Q: What does PBEsol+DMFT give for vanadium on the Nb site in trigonal NbMoSeTe3 [#156] (substituted fraction x = 1/4)?
A: The largest long-lived d-shell local moment in the paramagnetic state is 1.324 Bohr magnetons and the largest instantaneous d-shell moment m_inst is 2.189 Bohr magnetons.

Q: What does PBEsol give for tetragonal SrSe3 [#113] (remark: doubtful)?
A: The hole effective mass (harmonic mean over directions) is 0.924 m_0.

Task: estimate the PBEsol result for monoclinic Pb3Ti2SnO9 [#8].
Answer: formation energy from the elements -2.1 eV per atom

Task: estimate the r2SCAN result for Cl on the P site in hexagonal HfZrAsP [#186] (substituted fraction x = 1/8).
Answer: energy of substitution 2.1 eV

Task: estimate the HSE06 result for a neutral Cd vacancy (site 4 of 4) in trigonal Cd4HgZn3Se8 [#156] (48 atoms/cell) (remark: doubtful: a missing or small moment may come from starting with too little spin, or none).
Answer: calculated max. energy gap near EF 0.934 eV, total spin magnetic moment of the cell 0.000 Bohr magnetons and largest local spin magnetic moment μ_spin 0.000 Bohr magnetons

Q: What does LDA give for I on the S site in hexagonal Hf2S [#194] (substituted fraction x = 1/8)?
A: The electronic density of states near the Fermi level (within about 0.4 eV) is 0.539 states/eV per atom.

Q: What does HSE06 give for hexagonal RbBrCl2 [#194]?
A: The calculated max. energy gap near EF is 3.755 eV and the calculated gap between the highest occupied and lowest unoccupied levels is 3.755 eV.

Task: estimate the PBEsol result for the monoclinic ordered CdSe0.5Te0.5 (010) surface [#8] (4.5 Å thick layer).
Answer: surface energy γ 0.2 J/m2

Q: What does r²SCAN+D4 give for the 9R Li (0001) surface [#166] (22.3 Å thick layer)?
A: The electronic density of states near the Fermi level (within about 0.2 eV) is 0.477 states/eV per atom.

Task: estimate the LDA result for Re on the Au site in auricupride (AuCu3) (substituted fraction x = 1/8) (remark: doubtful: it includes the strain energy of another functional's geometry).
Answer: energy of substitution 1.8 eV

When Sr2V2O7 (P-1) is measured, the band gap is 2.97 eV (powder, UV-visible absorption edge).
Q: What does HISS+SOC give for monoclinic Sr2V2O7 [#12]?
A: The calculated energy gap is 5.7 eV.

Task: estimate the r²SCAN+rVV10 result for rhombohedral Ti8C4NO3 [#166].
Answer: formation energy from the elements -1.9 eV per atom

Task: estimate the PBEsol result for S on the P site (next to 4 Ga) in rhombohedral In2Ga4P5As [#146] (substituted fraction x = 1/10).
Answer: energy of substitution 0.5 eV

Q: What does PBEsol give for Ta on the Mo site in rhombohedral MgMoF6 [#148] (substituted fraction x = 1/4) (remark: doubtful: the average over energy may be far from the value at the Fermi level itself, and can even change the other way)?
A: The electronic density of states near the Fermi level (within about 0.4 eV) is 0.512 states/eV per atom and the spin polarisation in the vicinity of the Fermi level is 70.89 %.

Q: What does PBEsol give for P on the O site (6-fold site) in tetragonal BaLa2PdO5 [#127] (substituted fraction x = 1/20)?
A: The total spin magnetic moment of the cell is 1 Bohr magnetons and the largest local spin magnetic moment μ_spin is 0.266 Bohr magnetons.

Task: estimate the BEEF-vdW result for the tetragonal BaAl2Te4 (100) surface [#125] (4.2 Å thick layer).
Answer: VBM depth below vacuum 5.4 eV